In3Mo15Se19 (P21/m); DFT-r2SCAN; average volume per atom 23 Å3/atom
TmCoSi3 (Cmmm); DFT-r2SCAN; average volume per atom 16 Å3/atom
Ni3Bi2S2 (I213); r2SCAN+rVV10; average volume per atom 18 Å3/atom [measured: Ni3Bi2S2 (C2/m): volume = 18.28 Å³/atom (diffraction)]
La5Cu6 (Cmmm); DFT-r2SCAN; average volume per atom 24 Å3/atom
calcite-type scandium orthoborate (R-3c); r2SCAN+U; average volume per atom 10 Å3/atom [measured: volume = 9.93 Å³/atom (diffraction)]
CaAl2Si2 (P-3m1); DFT-r2SCAN; average volume per atom 21 Å3/atom [measured: volume = 21.11 Å³/atom (diffraction)]
Na2NiH4 (I4/mmm); DFT-r2SCAN; average volume per atom 10 Å3/atom
NbTe2 (R3m); r2SCAN+rVV10; average volume per atom 28 Å3/atom [measured: NbTe2 (C2/m): volume = 26.20 Å³/atom (diffraction)]
Co13Cu2 (P-1); DFT-r2SCAN; average volume per atom 11 Å3/atom
Cd24ZnBe7O32 (Cm); DFT-HSE06; average volume per atom 13 Å3/atom
Gd2TeO6 (P212121); DFT-r2SCAN; average volume per atom 14 Å3/atom [measured: volume = 13.61 Å³/atom (diffraction)]
LaNbN2 (Pnma); DFT-r2SCAN; average volume per atom 14 Å3/atom